DFT results

YbMn2Ge2 in I4/mmm, -0.8% isotropic strain within the (001) plane by DFT (r2SCAN) (remark: not the ground state) -> volume 18.5 Å³/atom; vs experimental value: unstrained YbMn2Ge2 (I4/mmm): volume 17.89 Å³/atom (diffraction)
Cu2Ga2Sn in P-3m1 by DFT (LDA) -> volume 16.7 Å³/atom
La3SnO2 in I4/mmm by DFT (r2SCAN) -> volume 23.7 Å³/atom
La4HF3Cl8 in Imm2, pressure: 0.5 GPa by MACE-MPA-0+D3(BJ) (machine-learned potential) -> volume 23.1 Å³/atom
C10H2Cl2O2S2 in P2_1/c, pressure: 8 GPa by r2SCAN+D3(BJ) -> volume 10.8 Å³/atom; vs experimental value: C10H2Cl2O2S2 (P21/c) at ambient pressure: volume 14.55 Å³/atom (100 K, diffraction)
manganese sulfide in R-3m by r2SCAN+rVV10 -> volume 17.0 Å³/atom; vs experimental value: MnS (F-43m): volume 21.95 Å³/atom (diffraction)
Pb2CdSnTe4 in Cccm, ε_[100] = +1.6%, uniaxial by PET-OMat-S (machine-learned potential) -> volume 33.3 Å³/atom
Zn2Si2P3As in C2 by hybrid DFT (HSE06) -> volume 19.7 Å³/atom
CoPt2Ni3Si6 in P4mm, ε_[110] = -1%, uniaxial by MACE-MPA-0 (machine-learned potential) -> volume 12.6 Å³/atom
SnIn2Se4 in R3m, R3m ordered phase, 30% dissimilar pairs by rev-vdW-DF2 -> volume 26.1 Å³/atom
In3Ga4BSb8 in P3m1, -2.4% uniaxial strain along [11-20] by DFT-PBEsol -> volume 28.9 Å³/atom
PuRu in Pm-3m, ε_[110] = +2.4%, uniaxial by PET-OMat-S (machine-learned potential) -> volume 19.3 Å³/atom; vs experimental value: unstrained PuRu (Pm-3m): volume 19.03 Å³/atom (diffraction)
SnGe5SeTe5 in Cm by DFT (r2SCAN) -> volume 28.2 Å³/atom
uranium diantimonide in P4/nmm, ε_[110] = +0.5%, uniaxial by DFT-PBEsol -> volume 25.7 Å³/atom; vs experimental value: unstrained USb2 (P4/nmm): volume 26.59 Å³/atom (diffraction)
MnAu8Cu2 in C2/m by DFT-PBEsol -> volume 15.8 Å³/atom
CsPo in Pbam, +1% isotropic strain within the (001) plane by DFT-PBEsol -> volume 45.3 Å³/atom